DFT results

Formula & Space group & System & Functional & Result & measured \\
\hline
trigonal Fe-Pt compound Fe$_{2}$Pt$_{7}$ & P$\bar{3}$1m, trigonal & - & MS2 & average DOS within approximately ±0.2 eV of the Fermi level 0.814 states/eV per atom; spin polarization ratio near the Fermi energy -21.04 %; largest on-site spin moment 3.251 μB & - \\
hexagonal calcium zinc silicide CaZnSi & P6$_{3}$/mmc, hexagonal & -2.25% biaxial strain in the (0001) plane & optPBE-vdW & atomic volume 20.9 Å^3/atom & - \\
rhombohedral magnesium lanthanum tantalum oxide Mg$_{2}$LaTaO$_{6}$ & R$\bar{3}$, rhombohedral & +1% uniaxial strain along [11-20] & r2SCAN meta-GGA & calculated band gap E$_{g}$ 4.76 eV & - \\
Cr8Ir & I4/mmm & -1.5% uniaxial strain along [001] & r2SCAN meta-GGA & average lateral strain 0.379 % & - \\
orthorhombic Ta-Ir compound TaIr$_{2}$ & Cmmm, orthorhombic & -3% uniaxial strain along [100] & vdW-DF2 & average DOS within approximately ±0.2 eV of the Fermi level 0.520 states/eV per atom & - \\
monoclinic molybdenum arsenide MoAs$_{2}$ & C2/m, monoclinic & +3.6% biaxial strain in the (001) plane & HSE06 hybrid DFT & calculated band gap E$_{g}$ 0.00 eV & unstrained MoAs2 (C2/m): band gap 0 eV (a metal, no gap) \\
monoclinic C$_{5}$H$_{4}$N$_{2}$O$_{2}$ & P2$_{1}$/m, monoclinic & at 4 GPa & r2SCAN+D3(BJ)-ATM & atomic volume 8.2 Å^3/atom & C5H4N2O2 (P21/m) at ambient pressure: volume 10.17 Å³/atom (293 K, diffraction) \\
tetragonal lead tin sulfide PbSnS$_{2}$ & P4/mmm, tetragonal & - & DFT (PBEsol) & ΔH$_{f}$ -0.51 eV/atom & - \\